DFT results

Within Boltzmann transport with scattering in proportion to the density of states (r2SCAN's bands fitted to HSE06's, with spin-orbit coupling), cubic NiP2 [Pa-3] (temperature: 600, bands: hse06, doping: 21) is found to have a Seebeck coefficient α with DOS-proportional scattering at an n-type doping level of 10²¹ cm⁻³ and 600 K of -54 uV/K and a p-type Seebeck coefficient S (p = 10²¹ cm⁻³, T = 600 K, τ⁻¹ ∝ DOS) of 22 uV/K. V2WO6 [P-31m] was studied in r2SCAN+U, where its D_calc equals 6.85 g cm⁻³ and its energy relative to the most stable decomposition products equals 47 meV per atom. Experiment gives V2WO6 (trirutile, P42/mnm) a density of 6.64 g/cm³ (powder, X-ray density). rhombohedral FOY was studied in evGW0, where its computed energy gap equals 7.93 eV. As measured, it has a band gap of 7.2 eV (powder). B₁₆CaDy₃Mn₄ [Pm, monoclinic] was studied in DFT (r2SCAN), where its compression modulus equals 189 GPa. Within hybrid DFT (HSE06), Be₄HgSeTe₄ [R3m, rhombohedral] is found to have a computed minimum direct band gap of 1.97 eV. Within DFT (r2SCAN), AsIn₃P₂ [Imm2, orthorhombic] is found to have a formation energy from the elements of -0.38 eV per atom. Within DFT (r2SCAN), CsK3O [P-3m1] is found to have a V/N of 48.2 Å³/atom. LaLiSn [F4̄3m, cubic] was studied in DFT (r2SCAN), where its V/N equals 27.0 Å³/atom. La3MnO7 [Cmcm] was studied in hybrid DFT (HSE06), where its computed energy gap equals 0.00 eV. Be₅N₆Si₂ [C2/c, monoclinic] was studied in hybrid DFT (HSE06), where its computed minimum direct band gap equals 6.44 eV, its D_calc equals 3.07 g cm⁻³ and its energy relative to the most stable decomposition products equals 39 meV per atom. Within DFT (r2SCAN), Sc4AlB6 [Cmmm] is found to have a formation energy from the elements of -0.80 eV per atom. RbTlCu2Ge2S6 [P4cc] was studied in hybrid DFT (HSE06), where its V/N equals 26.0 Å³/atom.